Calculated properties

Task: estimate the DFT (LDA) result for titanium(IV) sulfide [#164].
Answer: V/N 17.2 Å³ per atom
Measurements on TiS2 (P-3m1) find a volume of 19.14 Å³/atom (diffraction).

Task: estimate the AM05 result for Cd₄S₃Se [#38] (uniaxially strained by +1.5% along [010]).
Answer: V/N 25.6 Å³ per atom

Task: estimate the SevenNet-0 (machine-learned potential) result for stannite-type FeCu₂GeS₄ (uniaxially strained by -0.8% along [001]) (remark: not the ground state).
Answer: V/N 18.7 Å³ per atom
When unstrained FeCu2GeS4 (I-42m) is measured, the volume is 18.63 Å³/atom (diffraction).

Task: estimate the AM05 result for Hf₂SrPbO₆ [#123].
Answer: V/N 13.8 Å³ per atom

Task: estimate the DFT (r2SCAN) result for ZnHgSTe [#156].
Answer: V/N 27.3 Å³ per atom

Task: estimate the DFT (PBEsol) result for Cd₄S₂TeSe [#25] (ordered, space group Pm, 62% unlike pairs).
Answer: V/N 27.8 Å³ per atom

Q: What does DFT (PBEsol) give for Ga3AlAs4 [P3m1]?
A: The V/N is 22.7 Å³ per atom.

Q: What does PET-MAD-S 1.6 (machine-learned potential) give for SnNaSb [#186]?
A: The V/N is 31.3 Å³ per atom.

Task: estimate the DFT (PBE) result for ZrTaSiGe [Pmm2].
Answer: V/N 17.6 Å³ per atom

Q: What does r2SCAN+rVV10 give for rock-salt NbC [Fm-3m]?
A: The V/N is 11.4 Å³ per atom.
In the lab, it shows a volume of 11.16 Å³/atom (diffraction).

Task: estimate the DFT (PBE) result for ZnHg₂Te₃ [#44] (uniaxially strained by -1.5% along [100]).
Answer: V/N 34.0 Å³ per atom

Q: What does WC give for AlInZn₂O₅ [#194] (+2% biaxial strain parallel to (0001))?
A: The V/N is 11.7 Å³ per atom.

Q: What does PBE+D3(BJ) give for 2H-SnS2 [P-3m1] (-1% uniaxial strain along [1-100])?
A: The V/N is 22.4 Å³ per atom.

Task: estimate the DFT (PBE) result for TaMoN [P4/nmm] (-0.75% biaxial strain in the (110) plane).
Answer: V/N 12.2 Å³ per atom
Experimentally, unstrained TaMoN (P4/nmm) has a volume of 12.34 Å³/atom (diffraction).

Q: What does DFT (LDA) give for GeTi₂C₂Sn [#156]?
A: The V/N is 15.9 Å³ per atom.

Q: What does SevenNet-l3i5+D3(BJ) (machine-learned potential) give for W₂SSe₂Te [#156] (ordered, space group P3m1, 17% unlike pairs)?
A: The V/N is 20.4 Å³ per atom.

Q: What does DFT (PBEsol) give for ZnCdSe₂ [#115]?
A: The V/N is 25.1 Å³ per atom.

Q: What does MACE-MPA-0 (machine-learned potential) give for Cu₃Ni₂ [#12] (uniaxially strained by -3% along [100])?
A: The V/N is 11.3 Å³ per atom.

Q: What does DFT (PBEsol) give for Cs2Ag8Te3Se3 [Pmm2]?
A: The V/N is 26.1 Å³ per atom.

Q: What does MACE-MPA-0 (machine-learned potential) give for iron(III) vanadate [#65] (remark: not the ground state)?
A: The V/N is 10.5 Å³ per atom.
In experiments on FeVO4 (Cmcm), the volume is 11.86 Å³/atom (diffraction).

Q: What does DFT (PBE) give for NiPdLa₂Si₄ [#38]?
A: The V/N is 19.4 Å³ per atom.

Task: estimate the WC result for LaH₂F [#191] (uniaxially strained by -1% along [11-20]).
Answer: V/N 17.0 Å³ per atom

Task: estimate the DFT (r2SCAN) result for HfTiO4 [P-4m2].
Answer: V/N 10.4 Å³ per atom

Q: What does PBE+U give for Co₄TmBaO₇ [#9]?
A: The V/N is 13.7 Å³ per atom.